hexagonal PbPt | HSE06 | energy of formation: -0.35 eV per atom [observed: formation enthalpy -69.39 kJ/mol (high-temperature direct synthesis calorimetry)]
Na₂O₂ (disodium peroxide) in P6̄2m, no. 189 | MS2 | energy of formation: -1.16 eV per atom [observed: formation enthalpy -505 kJ/mol, or -1.31 eV/atom (298 K)]